Simulation summary

DFT (PBEsol) predicts that a Ta atom occupying a Nb lattice site (Ta(Nb)) in a sheet of NbReS4 (Ta doping level: 25%) has a conduction band minimum below the vacuum level of 4.40 eV. PBE+D3(BJ) gives the rhombohedral Cd2AsCl(11-20) surface in #160 (t_film = 4.4 Å) a conduction band minimum below the vacuum level of 3.68 eV. LAK gives a freestanding sheet of GeBiSbTe3Se a conduction band minimum below the vacuum level of 4.08 eV. DFT (PBE) predicts that the orthorhombic Pb2ZrTiO6(010) surface in #38 (t_film = 16.1 Å) has a conduction band minimum below the vacuum level of 2.86 eV. DFT (PBE) gives the (010) surface of ScTaO4 in C2/c (16.2 Å film) a conduction band minimum below the vacuum level of 3.03 eV. DFT (LDA) predicts that the (110) surface of GeSiO4 in I41md (6.5 Å film) has a conduction band minimum below the vacuum level of 5.93 eV. PW91 predicts that a freestanding sheet of monoclinic WMoSeTe3 in #12 (layer count 1) (remark: doubtful) has a conduction band minimum below the vacuum level of 3.72 eV. DFT (PBEsol) predicts that the GaAs(110) surface (t_film = 14.3 Å) has a conduction band minimum below the vacuum level of 4.10 eV. In experiments on it, the electron affinity is 4.07 eV (single crystal, (110) face, photoelectric threshold minus gap). r2SCAN+rVV10 gives a freestanding sheet of 1T-Sc2CCl2 in #164 (3-layer) a conduction band minimum below the vacuum level of 5.03 eV. DFT (r2SCAN) gives the (110) surface of LaOBiTe2 in P4/nmm (8.5 Å film) a conduction band minimum below the vacuum level of 3.95 eV. DFT (PBEsol) predicts that the (11-20) surface of wurtzite InSb in P63mc (9.4 Å film) has a conduction band minimum below the vacuum level of 3.87 eV. As measured, InSb (F-43m) has an electron affinity of 4.6 eV. DFT (PBEsol) predicts that the (010) surface of HfZrO4 in P21/c (9.7 Å film) has a conduction band minimum below the vacuum level of 3.61 eV. PBE+D3 predicts that a (010) film of InGaAlAs3 (about 10 Å thick ({100} on the underlying tetragonal axes)) has a conduction band minimum below the vacuum level of 4.15 eV. DFT (LDA) predicts that the trigonal AlGaP2(11-20) surface in #156 (t_film = 7.8 Å) has a conduction band minimum below the vacuum level of 4.05 eV. DFT (PBE) predicts that the orthorhombic In4GaP2As3(100) surface in #44 (t_film = 4.2 Å) has a conduction band minimum below the vacuum level of 3.86 eV. WC predicts that the rock-salt SrTe(110) surface in #225 (t_film = 4.8 Å) has a conduction band minimum below the vacuum level of 1.63 eV. As measured, SrTe (Fm-3m) has an electron affinity of 2.4 eV (temperature dependence of conductivity and thermionic emission). DFT (r2SCAN) gives the ilmenite NaNbO3(10-11) surface (t_film = 17.9 Å) a conduction band minimum below the vacuum level of 2.57 eV. DFT (LDA) gives a substitutional Si atom (Si(P)) in a sheet of P (1 in every 32 substituted) a conduction band minimum below the vacuum level of 5.28 eV. DFT (PBE) predicts that the (010) surface of Au2O3 in Fdd2 (12.8 Å film) has a conduction band minimum below the vacuum level of 6.24 eV. DFT (PBEsol) predicts that the NaCl-type CaTe(110) surface (t_film = 4.5 Å) has a conduction band minimum below the vacuum level of 2.56 eV. As measured, CaTe (Fm-3m) has an electron affinity of 3.53 eV (temperature dependence of conductivity and thermionic emission). vdW-DF-cx gives a freestanding sheet of monoclinic YLuCl6 in #5 (3-layer) a conduction band minimum below the vacuum level of 3.34 eV. DFT (PBE) predicts that a Nb atom occupying a W lattice site (Nb(W)) in a sheet of Cu2WP2Cl2 (1 in every 4 substituted) (remark: doubtful) has a conduction band minimum below the vacuum level of 4.22 eV. r2SCAN+D4 gives the orthorhombic InS(001) surface (t_film = 7.9 Å) a conduction band minimum below the vacuum level of 4.10 eV. PBE0@PBE gives a freestanding sheet of monoclinic WMoS3Se in #8 (2-layer) (remark: doubtful) a conduction band minimum below the vacuum level of 3.87 eV. HSE06@PBE gives a sheet of PbO in Pmn21 (2 layers) a conduction band minimum below the vacuum level of 2.54 eV. DFT (LDA) gives the wurtzite CdTe(10-10) surface (t_film = 12.1 Å) a conduction band minimum below the vacuum level of 4.36 eV. In experiments on CdTe (F-43m), the electron affinity is 4.28 eV. DFT (PBE) gives a (100) film of TiO2 (about 12 Å thick, with Se for the outermost O) a conduction band minimum below the vacuum level of 5.29 eV. DFT (PBEsol) predicts that the monoclinic MgZn2S3(010) surface in #9 (t_film = 11.5 Å) has a conduction band minimum below the vacuum level of 2.95 eV. HSE06@PBE predicts that the fluorite CdF2(111) surface (t_film = 12.7 Å) has a conduction band minimum below the vacuum level of 4.95 eV. In experiments on CdF2 (fluorite, Fm-3m), the electron affinity is 4 eV (single crystal, photoemission yield). DFT (LDA) predicts that the hexagonal GaVC2(11-20) surface in #186 (t_film = 6.6 Å) has a conduction band minimum below the vacuum level of 4.38 eV. DFT (PBE) gives the monoclinic Pb3Se2Te(010) surface in #11 (t_film = 8.8 Å) a conduction band minimum below the vacuum level of 3.60 eV. HSE06@PBE predicts that the rock-salt NaBr(001) surface in #225 (t_film = 11.8 Å) has a conduction band minimum below the vacuum level of 1.83 eV. When NaBr (Fm-3m) is measured, the electron affinity is 0.4 eV (experimental parameter quoted from the review by Poole et al.).